When ZrNiSi in P-62m is calculated with r²SCAN, the density of states within about 0.2 eV of the Fermi energy is 0.492 states/eV per atom. We ran HSE on hexagonal LaZnAl in P6₃mc (shear strain of +2.25% between the [112̄0] and [11̄00] directions) (remark: doubtful: the average over energy may be far from the value at the Fermi level itself, and can even change the other way) and found that its density of states within about 0.2 eV of the Fermi energy is 0.111 states/eV per atom. When Ni3Si4 in C2/m is calculated with SG4, the density of states within about 0.2 eV of the Fermi energy is 0.332 states/eV per atom. When tetragonal BeCdPb₂As₄ in I4̄ (uniaxially strained by -3.6% along [110]) is calculated with HSE, the density of states within about 0.2 eV of the Fermi energy is 0.019 states/eV per atom. We ran r²SCAN-L on tetragonal FeRhPdMn in I4̄m2 (at 9 GPa) and found that its density of states within about 0.2 eV of the Fermi energy is 0.642 states/eV per atom, its Fermi-surface average of vF is 3.437 10⁵ m/s, its spin polarization around the Fermi energy is 30.77 % and its maximum spin magnetic moment on a single atom is 3.430 Bohr magnetons. When Hf5Fe in C2/m (+1.5% uniaxial strain along [001]) is calculated with GGA-PBEsol, the density of states within about 0.2 eV of the Fermi energy is 1.068 states/eV per atom, the E_strained − E_unstrained is 1.341 meV atom⁻¹ and the uniaxial stress (+ tensile, − compressive) is 1.555 GPa. When trigonal SnPdTe₃Se in P3m1 is calculated with r²SCAN+rVV10, the density of states within about 0.2 eV of the Fermi energy is 0.385 states/eV per atom. We ran r²SCAN on Sc6BC in P2/m (+0.8% biaxial strain in the (001) plane) and found that its density of states within about 0.2 eV of the Fermi energy is 1.063 states/eV per atom, its E_strained − E_unstrained is 1.278 meV atom⁻¹ and its ⟨σ∥⟩ (tension positive) is 1.301 GPa. We ran HSE12s on trigonal VWSiC₃ in P3m1 and found that its density of states within about 0.2 eV of the Fermi energy is 0.289 states/eV per atom. We ran HISS on cubic MgZnPt₆ in Fm3̄m (-1.6% biaxial strain parallel to (111)) and found that its density of states within about 0.2 eV of the Fermi energy is 0.602 states/eV per atom, its E_strained − E_unstrained is 10.95 meV atom⁻¹ and its ⟨σ∥⟩ (tension positive) is -7.790 GPa. We ran r²SCAN on rhombohedral Hf₃NbC₂N₂ in R3̄m (remark: doubtful: the k-mesh, or the interpolation on it, may be too coarse) and found that its density of states within about 0.2 eV of the Fermi energy is 0.275 states/eV per atom. We ran HSE on tetragonal Y₂BiO₂ in I4/mmm (uniaxially strained by +2.4% along [100]) and found that its density of states within about 0.2 eV of the Fermi energy is 0.108 states/eV per atom. We ran vdW-DF2 on CrMoSi3C5 in R3m and found that its density of states within about 0.2 eV of the Fermi energy is 0.148 states/eV per atom, its spin polarization around the Fermi energy is 6.47 % and its maximum spin magnetic moment on a single atom is 2.077 Bohr magnetons. We ran r²SCAN+D3(BJ) on CdI2-type TiTe₂ ((112̄0) in-plane biaxial strain of -3%, no out-of-plane cell relaxation) and found that its density of states within about 0.2 eV of the Fermi energy is 0.415 states/eV per atom, its Fermi-surface average of vF is 4.476 10⁵ m/s and its ⟨σ∥⟩ (tension positive) is -2.912 GPa. We ran SCAN on monoclinic BePbPSb in Cc (cell parameters taken from BeSnPSb) and found that its density of states within about 0.2 eV of the Fermi energy is 0.087 states/eV per atom. We ran N12 on monoclinic FeCo₂Pt₄Ni in P2/m (+1% biaxial strain parallel to (100)) and found that its density of states within about 0.2 eV of the Fermi energy is 1.190 states/eV per atom, its spin polarization around the Fermi energy is -60.90 % and its maximum spin magnetic moment on a single atom is 2.792 Bohr magnetons. When Sm-type Li is calculated with GGA-PBEsol, the density of states within about 0.2 eV of the Fermi energy is 0.492 states/eV per atom, the Fermi-surface average of vF is 7.686 10⁵ m/s, the structural energy difference ΔE relative to the bcc phase is -3.03 meV atom⁻¹, the VRH Poisson's ratio is 0.350, the vL (polycrystal) is 5.880 km/s and the vt (polycrystal) is 2.825 km/s. In the lab, Li (Im-3m) shows a Poisson's ratio of 0.381 (acoustic pulse-echo) and a transverse speed of sound of 2.8 km/s. In the lab, Li (phase not stated) shows a longitudinal speed of sound of 6030 m/s (83 K). We ran vdW-DF-cx on rhombohedral Hf₂Zr₂CN₃ in R3̄m and found that its density of states within about 0.2 eV of the Fermi energy is 0.294 states/eV per atom. We ran LDA on K2NiF4-type Sr₂MoO₄ and found that its density of states within about 0.2 eV of the Fermi energy is 0.374 states/eV per atom. We ran MS2 on tetragonal WPt₆Ga in P4/mmm and found that its density of states within about 0.2 eV of the Fermi energy is 0.699 states/eV per atom. When tetragonal Sc₈Si in I4/mmm (cell parameters taken from Hf₈Si) is calculated with HSE12, the density of states within about 0.2 eV of the Fermi energy is 1.006 states/eV per atom. We ran HSE on Mo3Si2 in P4/mbm and found that its density of states within about 0.2 eV of the Fermi energy is 0.477 states/eV per atom, its polycrystalline shear modulus in the Voigt-Reuss-Hill approximation is 100.2 GPa, its Young's modulus (Voigt–Reuss–Hill average) is 265.6 GPa, its elastic tensor component C11 is 352.6 GPa, its elastic tensor component C12 is 242.8 GPa and its elastic tensor component C13 is 189.6 GPa. We ran GGA-PBEsol on tetragonal Au₂InBi in P4/mmm (uniaxially strained by -2.25% along [100]) and found that its density of states within about 0.2 eV of the Fermi energy is 0.428 states/eV per atom, its E_strained − E_unstrained is 0.025 meV atom⁻¹ and its uniaxial stress (+ tensile, − compressive) is 0.197 GPa. When tetragonal VCr₂CoRh₄ in I4/mmm (at 6 GPa) is calculated with r²SCAN (remark: doubtful), the density of states within about 0.2 eV of the Fermi energy is 1.026 states/eV per atom, the spin polarization around the Fermi energy is 4.26 % and the maximum spin magnetic moment on a single atom is 2.525 Bohr magnetons. When orthorhombic CoSbTe in Pmn2₁ is calculated with GGA-PBEsol, the density of states within about 0.2 eV of the Fermi energy is 0.365 states/eV per atom. When tetragonal Co₄Ru₅ in I4/mmm (uniaxial strain ∥ [110]: +2%, transverse dimensions constant) is calculated with r²SCAN, the density of states within about 0.2 eV of the Fermi energy is 1.209 states/eV per atom, the E_strained − E_unstrained is 6.719 meV atom⁻¹ and the uniaxial stress (+ tensile, − compressive) is 8.967 GPa. When fct CoPt is calculated with LDA, the density of states within about 0.2 eV of the Fermi energy is 1.133 states/eV per atom, the Fermi-surface average of vF is 3.978 10⁵ m/s, the spin polarization around the Fermi energy is -50.53 %, the maximum spin magnetic moment on a single atom is 1.706 Bohr magnetons, the magnetocrystalline anisotropy per atom (positive favours an easy axis over an easy plane) is 1.030 meV atom⁻¹ and the Ku is 13.13 MJ/m³. Measurements on CoPt (P4/mmm) find an ordered moment of 1.7 μB (for Co, on a powder) and a magnetic anisotropy constant of 4.9 MJ/m³. We ran r²SCAN on AuPd2NiSn2 in P3m1 and found that its density of states within about 0.2 eV of the Fermi energy is 0.335 states/eV per atom. When monoclinic Sn₂TiTe₂Se₄ in C2/m (-2% biaxial strain parallel to (001)) is calculated with SG4, the density of states within about 0.2 eV of the Fermi energy is 0.584 states/eV per atom. When orthorhombic InGa₄P₂Sb₃ in Imm2 is calculated with revTPSS, the density of states within about 0.2 eV of the Fermi energy is 0.022 states/eV per atom. We ran r²SCAN on tetragonal Zr₃MnPd₄ in P4/mmm and found that its density of states within about 0.2 eV of the Fermi energy is 0.599 states/eV per atom. When NiCo2CuAl4 in R-3m is calculated with GGA-PBEsol, the density of states within about 0.2 eV of the Fermi energy is 0.491 states/eV per atom.